DFT results

At the GFN1-xTB (tight binding) level, monoclinic ordered W₀.₂₅Mo₀.₇₅S₂ (Cm) (remark: doubtful: it relaxed to a cell whose proportions differ from the given one's by over 8%) shows a calculated band gap of 1.23 eV.

Experiment gives unstrained SiC (4H, P63mc) a band gap of 3.25 eV (300 K). According to PBEsol+D3, 4H-SiC (P63mc) (+3% biaxial strain in the (0001) plane) has a calculated band gap of 1.86 eV.

When InHg (R-3m) is measured, the band gap is 0 eV (a metal, no gap). At the LDA (VWN) level, rhombohedral InHg (R3̄m) shows a calculated band gap of 0.00 eV.

At the r2SCAN meta-GGA level, Al2CO (Ima2) shows a calculated band gap of 0.23 eV.

At the GLLB-SC level, tetragonal HgNa₂O₂ (I4/mmm) (+2.4% biaxial strain in the (001) plane) shows a calculated band gap of 3.97 eV.

At the HSE06 hybrid DFT level, cubic rubidium fluorosilicate (+0.5% uniaxial strain along [001]) shows a calculated band gap of 9.12 eV.

According to DFT-LDA, tetragonal Sn₃MgO₄ (P4mm) has a calculated band gap of 1.18 eV.

According to PBE0@PBE, trigonal Al₂GaBN₄ (P3m1) has a calculated band gap of 5.53 eV.

Experimentally, InTe (I4/mcm) has a band gap of 0.22 eV (polycrystal, optical absorption). According to HSE06@PBE, InTe (C2/m) (remark: doubtful: the step to a band edge, which was taken from another method's bands, may not hold here) has a calculated band gap of 0.47 eV.

At the LAK level, hexagonal AlCr₄GeC₂ (P6̄m2) shows a calculated band gap of 0.00 eV.

At the r2SCAN meta-GGA level, hexagonal SiSb (P6/mmm) shows a calculated band gap of 0.00 eV.

At the PBE0@PBE level, tetragonal ordered AgAl₀.₅Ga₀.₅Se₂ (I4̄2m) shows a calculated band gap of 1.78 eV.

Experimentally, In2O3 (Ia-3) has an optical gap of 3.75 eV (cubic bixbyite). According to HSE06@PBE, cubic indium(III) oxide has a calculated band gap of 2.50 eV.

According to DFT (PBEsol), cubic GaMoTa₂ (Fm3̄m) has a calculated band gap of 0.00 eV.

In experiments on CsBr (Pm-3m), the band gap is 7.3 eV (CsCl type, mostly low-temperature values). At the DFT (PBEsol) level, CsCl-type CsBr (Pm-3m) shows a calculated band gap of 4.44 eV.

At the DFT (PBEsol) level, tetragonal Ni₉Fe₂Mn (P4/mmm) (-0.8% biaxial strain in the (001) plane) shows a calculated band gap of 0.00 eV.

At the vdW-DF level, cubic AgCs₂SbF₆ (Fm3̄m) shows a calculated band gap of 2.54 eV.

According to HSE06@PBE, Sr2AlBiO6 (Fm-3m) (at 3 GPa) has a calculated band gap of 2.14 eV.

At the AM05 level, tetragonal SnHfO₄ (P4̄m2) (at 20 GPa) shows a calculated band gap of 2.27 eV.

According to HSE06@PBE, Mg3Al2N4 (C2/c) (-2.25% biaxial strain in the (010) plane) has a calculated band gap of 4.20 eV.

According to PW91, tetragonal ordered PbS₀.₅Te₀.₅ (P4/nmm) (at 4.5 GPa) (remark: doubtful: the gap is so narrow that the bands may be crossed or inverted) has a calculated band gap of 0.09 eV.

According to PBE+U, monoclinic VTa₃O₁₀ (Pm) (-1.5% biaxial strain in the (001) plane) has a calculated band gap of 1.75 eV.

At the HSE06@PBE level, tetragonal K₂HCl (P4/mbm) (on the lattice of Tl2HCl) shows a calculated band gap of 4.33 eV.

Experimentally, unstrained CdSnP2 (I-42d) has a band gap of 1.14 eV. According to DFT (PBE), rhombohedral cadmium tin phosphide (R3m) (-1.5% uniaxial strain along [0001]) has a calculated band gap of 0.00 eV.

In experiments on AlN (adamantine, P63mc) at ambient pressure, the band gap is 6.2 eV (300 K). According to GW (G0W0 from PBEsol), AlN (P63/mmc) (at 1.5 GPa) has a calculated band gap of 3.23 eV.

At the vdW-DF-cx level, monoclinic Al₂Sc₅P₇ (C2/m) (-2% biaxial strain in the (010) plane) shows a calculated band gap of 0.00 eV.

According to optB88-vdW, trigonal HfIn₂MgO₆ (P3̄m1) (+2.25% uniaxial strain along [11-20]) has a calculated band gap of 1.56 eV.

According to DFT (PBE), orthorhombic ordered Ta₀.₅Nb₀.₅Mo (Pmmm) has a calculated band gap of 0.00 eV.

According to B3LYP, half-Heusler PtTiGe has a calculated band gap of 2.15 eV.

At the r2SCAN meta-GGA level, rhombohedral potassium niobium oxide (R3m) (remark: doubtful) shows a calculated band gap of 2.71 eV.

At the HSE06@PBE level, orthorhombic Sn₂LuCsO₆ (Amm2) (at 1.5 GPa) shows a calculated band gap of 2.74 eV.

At the HSE06 hybrid DFT level, 2H delafossite cuprous aluminate shows a calculated band gap of 3.55 eV.